Crystal  Space group  Case  experiment  Method  Remark  Result
hexagonal zinc sulfide  -  ε<sub>biax</sub> = -1% in the (10-10) plane  unstrained ZnS (2H, P63mc): band gap = 3.91 eV (2 K, gap at Gamma)  HSE06@PBE  -  calculated E<sub>g</sub> (direct) 3.259 eV
HfS<sub>8</sub>Ti<sub>2</sub>V  Pmmm  ε<sub>biax</sub> = -1% in the (100) plane  -  GGA-PBE  doubtful: the average over energy may be far from the value at the Fermi level itself, and can even change the other way  average DOS within approximately ±0.4 eV of the Fermi level 0.379 states/eV per atom; spin polarization near the Fermi level 57.60 %
MoReS<sub>4</sub>  Cm  -  -  PBE+D3(BJ)  -  average DOS within approximately ±0.2 eV of the Fermi level 0.445 states/eV per atom
potassium hexafluorobismuthate  P4<sub>2</sub>/mcm  external pressure of 2 GPa  KBiF6 (P-4c2) at ambient pressure: volume = 17.33 Å³/atom (diffraction)  GGA-PBEsol  -  average volume per atom 16.4 Å^3/atom
Br<sub>6</sub>K<sub>2</sub>ScTl  Fm-3m  external pressure of 8 GPa  -  GGA-PBEsol  -  hole effective mass (harmonic mean over directions) 0.377 m_0
Li5Sb  R32  -  -  WC  -  average DOS within approximately ±0.2 eV of the Fermi level 0.397 states/eV per atom
S<sub>4</sub>Se<sub>2</sub>Sn<sub>2</sub>Ta  P3m1  -  -  PBE+D3(BJ)  -  E<sub>form</sub> -0.62 eV/atom
Ge<sub>4</sub>SSe<sub>3</sub>  Pm  external pressure of 1 GPa  -  LDA  doubtful  hole effective mass (harmonic mean over directions) 0.487 m_0
aluminum chloride  P321  -  AlCl3 (C2/m): formation enthalpy = -704.3 kJ/mol (298.15 K, evaluated thermochemical table)  r²SCAN  -  E<sub>form</sub> -1.53 eV/atom
La2ScAlO6  I4/m  at 4 GPa  -  GGA-PBEsol  -  average volume per atom 11.6 Å^3/atom
PbPtS<sub>4</sub>  P-3m1  in the SnPtS<sub>4</sub> lattice  -  PBE+D3(BJ)  -  minimum optical phonon frequency ω<sub>min</sub> at the Γ point (imaginary modes negative) 28.88 1/cm
CdO<sub>7</sub>Zn<sub>6</sub>  Imm2  ε<sub>biax</sub> = +0.8% in the (010) plane  -  GGA-PBEsol  -  average electron effective mass 0.07 m_0